DFT results

compound, symmetry, system, theory, remark, calculated Eg [eV], observed
Ag2AlBSe4, I-4, -, HSEsol, -, 2.26, -
Mg3ZnO4, Cmmm, +1% biaxial strain in the (001) plane, evGW@r2SCAN, -, 6.74, -
wolframite-type MgMoO4, -, at 2 GPa, r2SCAN meta-GGA, -, 2.92, "MgMoO4 (C2/m): optical gap = 4.97 eV (the energy at which the edge's Urbach tails converge, from 100 to 500 K, by optical absorption, on a single crystal)"
BeZn4Se2Te3, Cm, -, HSE06 hybrid DFT, -, 2.12, -
HfAg2Au, I4/mmm, on the lattice of TiAg2Au, HSE06 hybrid DFT, doubtful: it relaxed to a cell whose proportions differ from the given one's by over 8%, 0.00, -
SnC, P4_2/mnm, +1% uniaxial strain along [001], PBEsol+D3, "doubtful: the pseudopotential, basis or grid may have caused an error", 1.60, -
TiSi3C4, R3m, -, MN15-L, -, 1.45, -
SrSnSSe, Pmm2, -, SCAN, -, 0.49, -
trigonal Se, P3_121, at 2 GPa, r2SCAN+rVV10, -, 0.73, "Se (hexagonal (grey, metallic), P3121) at ambient pressure: band gap = 1.79 eV (300 K)"
M'-YTaO4, P2/c, -0.5% biaxial strain in the (010) plane, DD-PBE0, -, 6.26, "YTaO4 (P2/c): optical gap = 5.1 eV (at an unstated temperature, from absorption and luminescence, on a powder)"
AgGaSn2, P4/mmm, -, r2SCAN meta-GGA, -, 0.00, -
Be2Hg2Se3Te, R3m, -, PBEsol+D3(BJ)+U, -, 0.00, -